At the rev-vdW-DF2 level, HfS3Se5Sn3 (space group P3m1) ((0001) biaxial strain, ε = +1%) shows a volume of 25.1 Å³/atom.
Experimentally, unstrained In2Si2O7 (C2/m) has a volume of 11.89 Å³/atom (300 K, diffraction). At the PET-OMAD-S (machine-learned potential) level, indium disilicate (space group C2/m) (+0.8% uniaxial deformation along [001]) shows a volume of 12.1 Å³/atom.